Computed values

Compound  Space group  Case  measured  Method  Remark  Result
hexagonal ordered Ge₁.₅Si₁.₅N₄  #174  substitutional O on the N site (O_N) (next to 3 Ge), with 6.25% oxygen  -  PW91  doubtful  net spin magnetic moment per cell 0.332 μ_B; maximum spin magnetic moment on a single atom 0.040 μ_B
trigonal NiCuIn  #156  -  -  GGA-PBE  -  lattice constant a 4.226 Å; c lattice constant 2.868 Å; ρ_calc 8.872 g/cm3; mean distance to the closest neighbouring atom 2.555 Å; shortest nearest-neighbor distance 2.469 Å
monoclinic AlBN₂  #8  (010) face, 5.4 Å thick film  -  GGA-PBEsol  -  ionisation energy 5.13 eV
monoclinic CdZnP₂S₆  #5  neutral P on the S site (P_S) (site 2 of 3), supercell size: 30 atoms, reference: pure elements  -  PBE+D3(BJ)  -  defect formation enthalpy ΔHf 2.10 eV
C  R-3m  sheet, 3 layers  C (P63/mmc): work function 4.8 eV (film, 7 layers, Kelvin probe force microscopy in ultra-high vacuum)  r2SCAN+rVV10  doubtful  workfunction 4.33 eV
tetragonal Mn₂CoNi  #123  -  -  MEAM (force field)  doubtful: it relaxed to a cell whose proportions differ from the given one's by over 8%  C11 109.9 GPa; C12 225.7 GPa; C13 156.0 GPa; C33 216.3 GPa; C44 88.73 GPa
Sr3Mg3N4  P2/m  neutral Mg vacancy (10-fold site), 30-atom cell, from the pure elements  -  GGA-PBE  -  defect formation enthalpy ΔHf 3.47 eV
monoclinic In₄GaAs₂Sb₃  #8  -  -  r2SCAN meta-GGA  -  lattice constant a 14.71 Å; b 4.451 Å; c lattice constant 10.92 Å
triclinic ordered Ge₀.₁₂₅Si₀.₈₇₅  #1  substitutional B on the Si site (B_Si) (site 3 of 7), on 1 of 28 sublattice sites  -  LAK  doubtful: it includes the strain energy of another functional's geometry  substitutional energy 1.07 eV
hexagonal MoGe  #191  (10-10) face, 6.2 Å thick film  -  DFT-LDA  doubtful: it includes the strain energy of another functional's geometry  surface energy 2.12 J/m^2
trigonal PbHgTe₂  #156  isolated sheet, 3-layer  -  r2SCAN+D3(BJ)  doubtful: the k-mesh, or the interpolation on it, may be too coarse  conduction band minimum below the vacuum level 4.87 eV
WMoC  I-4m2  -  -  PET-MAD-S 1.6 (machine-learned potential)  -  arithmetic mean of the Voigt and Reuss shear moduli 141.1 GPa; Young's modulus (Voigt–Reuss–Hill average) 365.6 GPa; C11 617.9 GPa; C12 133.0 GPa; C13 179.9 GPa; C33 467.1 GPa
W3Mo2  Fmmm  -  -  PET-OMat-S (machine-learned potential)  -  formation energy -0.01 eV atom⁻¹
trigonal Mg₂Zn₂S₃Se  #156  (11-20) face, 5.9 Å thick film  -  optB88-vdW  -  conduction band minimum below the vacuum level 3.22 eV
tetragonal SrHfBiSb₅  #123  -  -  GGA-PBEsol  -  formation energy -0.23 eV atom⁻¹
sodium chloride  -  (110) face, 7.9 Å thick film  NaCl (Fm-3m): electron affinity 0.5 eV (single crystal, from Ag vacuum threshold minus Ag contact barrier, internal photoemission threshold)  WC  -  conduction band minimum below the vacuum level 1.95 eV
monoclinic Ga₂AlAsSb₂  #8  -  -  PBE0  -  computed maximum bandgap in the neighbourhood of the Fermi energy 1.592 eV; computed energy gap between occupied and unoccupied states 1.592 eV
dolomite CaMgC₂O₆  #148  neutral Mg monovacancy (V_Mg), supercell size: 40 atoms, reference: pure elements  -  r2SCAN meta-GGA  doubtful: it includes the strain energy of another functional's geometry  defect formation enthalpy ΔHf 10.28 eV
Mo2S2SeTe  P3m1  As substituting for Se (site 1 of 2), 1 in 6  -  rVV10  doubtful  net spin magnetic moment per cell 0.435 μ_B; maximum spin magnetic moment on a single atom 0.081 μ_B
GeSi2N4  P21/m  (010) surface, 5.9 Å film  -  GGA-PBE  -  computed bandgap energy 1.65 eV
rhombohedral NaMoSO  #160  -  -  GGA-PBEsol  -  mean atomic volume 13.4 Å³ per atom
trigonal ordered Cd₀.₅Mg₀.₅O  #156  neutral Cd monovacancy (V_Cd), supercell size: 36 atoms  -  GGA-PBE  -  net spin magnetic moment per cell 2 μ_B; maximum spin magnetic moment on a single atom 0.320 μ_B
monoclinic Ti₂TaNbSi₈  #6  -  -  r2SCAN meta-GGA  -  average distance between Nb and its 10 nearest neighbours 2.699 Å; average distance between Ta and its 10 nearest neighbours 2.698 Å
HfPtSi  Pnma  neutral Pt vacancy, 24-atom cell, from the pure elements  -  GGA-PBEsol  -  defect formation enthalpy ΔHf 3.14 eV